Formula	Space group	Case	Theory	Result	observed
α-MgH2	-	under 2.5 GPa	DFT-PBEsol	cell length a 4.390 angstrom; c 2.981 angstrom; crystal density 1.522 g/cc; ⟨dNN⟩ 1.891 angstrom; shortest Mg nearest-neighbour distance 1.891 angstrom; longest Mg–neighbour distance in the first coordination sphere 1.922 angstrom	MgH2 (P42/mnm) at ambient pressure: density 1.45 g/cm³; MgH2 (rutile, tetragonal, P42/mnm) at ambient pressure: a = 4.517, c = 3.022 Å (300 K, synchrotron powder XRD)
chalcopyrite CuInTe2	-	under 6 GPa	DFT-PBEsol	cell length a 5.995 angstrom; c 12.00 angstrom; crystal density 6.677 g/cc; ⟨dNN⟩ 2.537 angstrom; shortest Cu nearest-neighbour distance 2.471 angstrom; longest Cu–neighbour distance in the first coordination sphere 2.471 angstrom	CuInTe2 (chalcopyrite, I-42d) at ambient pressure: density 6.1 g/cm³; CuInTe2 (I-42d) at ambient pressure: a = 6.193, c = 12.423 Å (polycrystal, powder XRD)
GaB2N2P	I-4m2	biaxial ε∥ = +1.2%, (001) plane	DFT-PBEsol	cell length a 3.011 angstrom; c 12.84 angstrom; crystal density 4.290 g/cc; ⟨dNN⟩ 1.785 angstrom; shortest P nearest-neighbour distance 1.914 angstrom; longest P–neighbour distance in the first coordination sphere 1.914 angstrom	-
Ni-Ag-Cu compound NiAgCu2	P4/mmm	-	DFT-PBEsol	cell length a 3.715 angstrom; c 3.591 angstrom; crystal density 9.836 g/cc; ⟨dNN⟩ 2.584 angstrom	-
lithium zirconium nitride (Li2ZrN2)	P-3m1	biaxial ε∥ = -1.6%, (0001) plane	DFT-PBEsol	cell length a 3.207 angstrom; c 5.469 angstrom; crystal density 4.538 g/cc; ⟨dNN⟩ 2.079 angstrom; shortest N nearest-neighbour distance 2.043 angstrom; longest N–neighbour distance in the first coordination sphere 2.219 angstrom	unstrained Li2ZrN2 (P-3m1): a = 3.285, c = 5.461 Å (powder diffraction)
potassium beryllium phosphide (K4BeP2)	R-3m	-	DFT-PBEsol	cell length a 5.513 angstrom; c 25.01 angstrom; crystal density 1.721 g/cc; ⟨dNN⟩ 2.720 angstrom	a = 5.588, c = 25.132 Å (structure determination)
yttrium scandium indium nitride (YSc2InN4)	Cmmm	-	DFT-r2SCAN	cell length a 6.519 angstrom; b-axis lattice constant 9.378 angstrom; c 3.300 angstrom; crystal density 5.755 g/cc; ⟨dNN⟩ 2.315 angstrom	-
rutile GeO2	-	under 1.5 GPa	DFT-PBEsol	cell length a 4.418 angstrom; c 2.883 angstrom; crystal density 6.175 g/cc; ⟨dNN⟩ 1.883 angstrom; shortest Ge nearest-neighbour distance 1.883 angstrom; longest Ge–neighbour distance in the first coordination sphere 1.912 angstrom	GeO2 (argutite (tetragonal), P42/mnm) at ambient pressure: a = 4.395, c = 2.852 Å; GeO2 (tetragonal, P42/mnm) at ambient pressure: density 6.239 g/cm³ (298 K)
strontium palladium phosphide (SrPd2P2)	I4/mmm	-	DFT-PBEsol	cell length a 4.204 angstrom; c 9.708 angstrom; crystal density 7.014 g/cc; ⟨dNN⟩ 2.521 angstrom	a = 4.234 Å (powder X-ray diffraction)
TiSiC2	P-4m2	-	DFT-PBEsol	cell length a 3.177 angstrom; c 4.607 angstrom; crystal density 3.570 g/cc; ⟨dNN⟩ 1.936 angstrom; shortest C nearest-neighbour distance 1.909 angstrom; longest C–neighbour distance in the first coordination sphere 2.018 angstrom	-
PbSb2O6	P-31m	under 3 GPa	DFT-PBEsol	cell length a 5.313 angstrom; c 5.244 angstrom; crystal density 7.082 g/cc; ⟨dNN⟩ 2.059 angstrom; shortest Pb nearest-neighbour distance 2.515 angstrom; longest Pb–neighbour distance in the first coordination sphere 2.515 angstrom	PbSb2O6 (P-31m) at ambient pressure: a = 5.301, c = 5.379 Å (diffraction)
vacancy-ordered double perovskite Cs2SnCl6	Fm-3m	-	DFT-r2SCAN	cell length a 10.46 angstrom; crystal density 3.462 g/cc; ⟨dNN⟩ 2.732 angstrom	a = 10.355 Å (powder, diffraction)